rVV10 predicts that Zr2PbGeS6Se2 in No. 8 (under an applied pressure of 1.5 GPa) has a volume of 23.1 Å³/atom. DFT (PBEsol) predicts that BAs in P63/mmc has a volume of 12.2 Å³/atom. Experiment gives BAs (F-43m) a volume of 13.63 Å³/atom (diffraction). PET-OMat-S (machine-learned potential) gives In4Al2AsSb5 in P3m1 (-2% biaxial strain in the (0001) plane) a volume of 32.3 Å³/atom. DFT (PBEsol) gives In3Ga2B2Bi7 in R3m a volume of 30.9 Å³/atom. r2SCAN meta-GGA predicts that ordered Sc0.5Al0.5N in No. 141 (+1.5% biaxial strain parallel to (001)) has a volume of 10.2 Å³/atom. WC gives CaLaS2 in No. 123 a volume of 23.8 Å³/atom. PET-OMAD-S+D3(BJ) (machine-learned potential) predicts that Y2Sc2AlN5 in No. 160 ([1-100] axis strained uniaxially by +1%) has a volume of 11.6 Å³/atom. DFT-LDA gives CrB-type CaSi in Cmcm a volume of 22.4 Å³/atom. As measured, CaSi (Cmcm) has a volume of 24.22 Å³/atom (diffraction). r2SCAN+SOC predicts that NbAu3 in No. 194 has a volume of 17.5 Å³/atom. CHGNet 0.3.0+D3(BJ) (machine-learned potential) gives SrSnO3 in No. 63 a volume of 13.4 Å³/atom. Experiment gives SrSnO3 (Pnma) a volume of 13.13 Å³/atom (diffraction). PET-MAD-S 1.6+D3(BJ) (machine-learned potential) gives Cs2Rb2OAt2 in No. 139 a volume of 45.6 Å³/atom. PET-MAD-S 1.6 (machine-learned potential) predicts that BaHgSe2 in No. 38 ([100] axis strained uniaxially by -1%) has a volume of 31.9 Å³/atom. In the lab, unstrained BaHgSe2 (Pmc21) shows a volume of 30.76 Å³/atom (153 K, diffraction).